| Crystal | Space group | System | Theory | Remark | Result | experiment |
|---|---|---|---|---|---|---|
| Nb₂AlC MAX phase | - | - | rev-vdW-DF2 | - | density of states within about 0.4 eV of the Fermi level 0.366 states/eV per atom | - |
| HfPtSi2 | Pmn21 | (100) surface, 4.1 Å film | GGA-PBE | - | density of states within about 0.2 eV of the Fermi level 0.431 states/eV per atom | - |
| A15 Nb₃Pb | - | - | GGA-PBEsol | - | density of states within about 0.4 eV of the Fermi level 1.149 states/eV per atom | - |
| monoclinic Cd₄S₃Se(010) surface | Cm, #8 | 4.2 Å thick | GGA-PBE | - | mean distance to the nearest neighbour 2.490 Å; distance between the film's outermost nuclei 2.934 Å; shortest distance between two atoms 2.473 Å | - |
| Ru2GeSi | P21 | - | HSE | doubtful: the step to a band edge, which was taken from another method's bands, may not hold here | calculated smallest direct gap 0.703 eV | RuSi0.5Ge0.5 (alloy, P213): band gap 0.2 eV (electrical transport) |
| rhombohedral ZnIn₂S₄ | - | - | r²SCAN+D3(BJ) | - | calculated band gap 0.59 eV | band gap 2.86 eV (single crystal, optical absorption at room temperature) |
| tetragonal ScAlN₂(110) surface | P4/mmm, #123 | 12.9 Å thick | LDA | doubtful: it includes the strain energy of another functional's geometry | surface energy 1.32 J/m2 | - |
| WTe2 | Pmn21 | sheet, 1 layer | r²SCAN+D3(BJ) | - | calculated band gap 0.00 eV | WTe2 (1T' monolayer, Pmn21): band gap 0.06 eV (monolayer, film, ARPES) |
| trigonal HfTiN₂(101̄0) surface | P3̄m1, #164 | 8.0 Å thick | GGA-PBE | - | density of states at the Fermi level 0.414 states/eV per atom | - |
| monoclinic GeSiO₄ | C2, #5 | Sb(Ge) defect, site fraction 1/6 | r²SCAN | - | net spin moment of the cell 1 μB; largest spin moment on one atom 0.209 μB | - |
| NiO | - | (001) film, about 10 Å thick, with Cu for the outermost Ni | GGA-PBEsol | doubtful | largest spin moment on one atom 1.013 μB | - |
| wolframite-type ScNbO4 | P2/c | (001) surface, 10.1 Å film | GGA-PBEsol | - | ionization energy 6.79 eV | - |
| ScGaO3 | R-3 | - | MACE-MPA-0 (machine-learned potential) | - | energy of formation -2.73 eV/atom | - |
| rhombohedral Li₆AgZn | R3̄m, #166 | - | PET-OMat-S (machine-learned potential) | - | volume 16.6 Å³/atom | - |
| chromite (FeCr₂O₄) | - | - | GGA-PBE | - | lattice constant a 8.396 Å | a = 8.361 Å (spinel) |
| InSc2BN4 | Cm | (010) surface, 5.2 Å film | GGA-PBEsol | doubtful: the cells may differ in a second way, such as a distortion that only some of them made, so their differences needn't come from the stated change | surface energy 1.07 J/m2 | - |
| HgIn2Te4 | I-42m | - | r²SCAN | - | bulk modulus 27 GPa | bulk modulus 29.9 GPa (defect stannite, single crystal, ultrasonic pulse superposition) |
| In2Ga2AlP5 | R3m | (11-20) surface, 4.0 Å film | LDA | - | electron affinity 3.75 eV | - |
| trigonal GaInN₂ | P3m1, #156 | O(N) defect (next to 1 Ga and 3 In), O doping level: 5.56% | GGA-PBEsol | - | lattice constant a 3.355 Å; lattice constant c 5.528 Å; mean distance from the doped site to its 4 nearest neighbours 2.121 Å; change in volume per atom 0.556 % | - |
| In2Ga2AsSb3 | P1 | Cd substituting for Ga (next to 4 Sb), 1 in 8 | r²SCAN+D3(BJ) | doubtful: it includes the strain energy of another functional's geometry | substitution energy 0.73 eV | - |
| cubic CrMo₃ | Fm3̄m, #225 | - | MACE-MPA-0 (machine-learned potential) | - | shear modulus (Hill average) 107.9 GPa; Young's modulus (Hill average) 289.3 GPa; highest zone-centre vibration of the computed cell 223.6 cm⁻¹; energy of mixing from Cr and Mo in the Im-3m structure 62.66 meV/atom; Poisson's ratio (Hill average) 0.341; longitudinal speed of sound in a polycrystal 6.817 km/s | - |
| cubic S | Pm3̄m, #221 | - | r²SCAN | - | bulk modulus 92 GPa | S (amorphous, glassy): bulk modulus 7.9 GPa (273 K) |
| cubic ScAl₃N₄ | Pm3̄m, #221 | - | GGA-PBEsol | - | energy of formation -1.39 eV/atom | - |
| orthorhombic W₃Si₂Ge₄ | Fmm2, #42 | - | GGA-PBE | - | energy of formation -0.05 eV/atom | - |